Calculated properties

MACE-MPA-0 (machine-learned potential) run on Nb2Se2STe, sheet, +1% uniaxial strain in its plane, at right angles to a shortest lattice vector finished: E_strained − E_unstrained = 0.758 meV/atom, uniaxial stress as force per unit width (positive for tension) = 0.691 N/m
SCAN run on monoclinic W3ReO12 (Cm), 5 GPa finished: density of states N(E) averaged over approximately EF ± 0.4 eV = 0.114 states/eV per atom
PBEsol+D3(BJ) run on GaAlNP (R3m) finished: elastic constant C44 = 48.27 GPa, ν_VRH = 0.287, HV (empirical estimate) = 8.607 GPa, longitudinal wave velocity of the polycrystalline aggregate = 6.952 km s⁻¹, vt (polycrystal) = 3.800 km s⁻¹, elastic Debye temperature θD = 512.7 K
r²SCAN+D3(BJ) run on zinc-blende gallium nitride (F-43m), -1.5% axial strain in the [111] direction finished: cell volume per atom = 11.5 Å³/atom [experiment: unstrained GaN (P63mc): volume = 11.52 Å³/atom (diffraction)]
HSE06@PBE run on rhombohedral cadmium chloride (R-3m), under biaxial strain of +1.5% in the (0001) plane finished: calculated Eg^dir = 4.733 eV [experiment: unstrained CdCl2 (R-3m): band gap = 6.4 eV (single crystal, near-normal-incidence reflectance)]
PBEsol run on orthorhombic CdZnSnO4 (Imma), -4.5% [100] uniaxial strain, lateral dimensions fixed (remark: doubtful) finished: E_strained − E_unstrained = 16.12 meV/atom
PBEsol run on tetragonal BaPbHf2O6 (P4/mmm), under biaxial strain of -3% in the (001) plane finished: lowest zone-center optical phonon frequency (negative if imaginary) = -95.42 cm⁻¹
PBEsol run on GeSi2O6 (C222) finished: formation energy per atom = -2.35 eV atom⁻¹
PET-OMat-S (machine-learned potential) run on Pt5InPb (P4/mmm) finished: cell volume per atom = 18.6 Å³/atom
PBE run on Al5NP2As2 (R3m), on the lattice of Ga5NP2As2 finished: calculated electronic band gap = 0.00 eV
SevenNet-l3i5 (machine-learned potential) run on orthorhombic CrMnAs2 (Pnnm) finished: lowest zone-center optical phonon frequency (negative if imaginary) = -69.95 cm⁻¹
SCAN run on alpha-TiO (C2/m) finished: density of states N(E) averaged over approximately EF ± 0.2 eV = 0.345 states/eV per atom
MACE-MPA-0+D3(BJ) (machine-learned potential) run on HfTiS4 (P-3m1) finished: cell volume per atom = 20.3 Å³/atom
WC run on Ti2VCu3 (P3m1), at 4 GPa finished: density of states N(E) averaged over approximately EF ± 0.2 eV = 0.842 states/eV per atom
PBEsol run on SnGe3O8 (Cmmm) finished: cell volume per atom = 10.1 Å³/atom
WC run on monoclinic TaNbNi2Al4 (Cm), 7.5 GPa finished: density of states N(E) averaged over approximately EF ± 0.2 eV = 0.747 states/eV per atom